First-principles data

Calculations on Ta15RuBa8O48 (space group P312, #149) with r2SCAN yield a bulk modulus of 97 GPa.
Calculations on Bi2Ge3Se6 (space group R3m) with r2SCAN+rVV10 yield a bulk modulus of 32 GPa.
With r2SCAN, we obtain for Cu2Pt3Co (space group P4/mmm, #123) a bulk modulus of 215 GPa.
With r2SCAN+rVV10, we obtain for ordered Mg0.2Hg0.8S (space group I-4, #82) a bulk modulus of 61 GPa.
Calculations on GaBeHgCuTe4 (space group I-4, #82) with r2SCAN+rVV10 yield a bulk modulus of 54 GPa.
Calculations on Ga7RhTi8O28 (space group P1) with r2SCAN yield a bulk modulus of 86 GPa.
Calculations on HfGaN2 (space group P3m1, #156) with r2SCAN yield a bulk modulus of 185 GPa.
Calculations on Ru3Y5 (space group P4/mmm, #123) with r2SCAN yield a bulk modulus of 66 GPa.
With r2SCAN+rVV10, we obtain for Ra2P2S6 (space group P-1, #2) a bulk modulus of 31 GPa.
Calculations on SiB6CP6 (space group R3m, #160) with r2SCAN+rVV10 yield a bulk modulus of 177 GPa.
Calculations on NbKO2 (space group P-6m2, #187) with r2SCAN yield a bulk modulus of 153 GPa.
With r2SCAN+rVV10, we obtain for In4Ni6Rb (space group P-3m1, #164) a bulk modulus of 48 GPa.
With r2SCAN, we obtain for IrSi (space group P213, #198) a bulk modulus of 271 GPa.
Calculations on Sc2B3C3 (space group P63/mcm, #193) with r2SCAN yield a bulk modulus of 214 GPa.
Calculations on ZrY6Te8 (space group P-1, #2) with r2SCAN yield a bulk modulus of 52 GPa.
Calculations on IrHf2ScGe2 (space group Cmcm, #63) with r2SCAN yield a bulk modulus of 138 GPa.
Calculations on ordered WIrIn0.75Ga0.25 (space group P-43m, #215) with PBEsol yield a bulk modulus of 215 GPa.
Calculations on Au2Rh3Zr (space group P-3m1, #164) with r2SCAN yield a bulk modulus of 193 GPa.
Calculations on AlIn2PtPd4 (space group Pbam, #55) with r2SCAN+rVV10 yield a bulk modulus of 170 GPa.
Calculations on alpha-WB (space group I41/amd, #141) with PBEsol yield a bulk modulus of 362 GPa. As measured, it has a bulk modulus of 381 GPa (powder, radial X-ray diffraction in a diamond anvil cell to 36 GPa).
Calculations on HfTi3O8 (space group Cm) with r2SCAN+rVV10 yield a bulk modulus of 191 GPa.
Calculations on KAg23Ni7InF48 (space group P-1) with r2SCAN+U yield a bulk modulus of 67 GPa.
With r2SCAN+rVV10, we obtain for ordered Ga0.2Al0.8As (space group I-4, #82) a bulk modulus of 77 GPa.
With r2SCAN, we obtain for Bi3RhMg4Na4 (space group C2/m, #12) a bulk modulus of 26 GPa.
With r2SCAN+U, we obtain for Cu2MoO4 (space group P4/nbm) a bulk modulus of 62 GPa.
Calculations on Hf2CN (space group R-3m, #166) with r2SCAN yield a bulk modulus of 264 GPa.
With r2SCAN+rVV10, we obtain for PbGaF7 (space group P21/c) a bulk modulus of 65 GPa.
Calculations on ThZn2Rb2SeS4 (space group C2/m, #12) with r2SCAN yield a bulk modulus of 26 GPa.
With r2SCAN, we obtain for HfAu2MgO4 (space group Pbcm, #57) a bulk modulus of 137 GPa.
With r2SCAN+rVV10, we obtain for Sr2BaSi3N6 (space group P21/c, #14) a bulk modulus of 111 GPa.
With r2SCAN, we obtain for Co4GeAs3 (space group Pm, #6) a bulk modulus of 171 GPa.
Calculations on Al2BeSiO6 (space group Cmce, #64) with r2SCAN yield a bulk modulus of 220 GPa.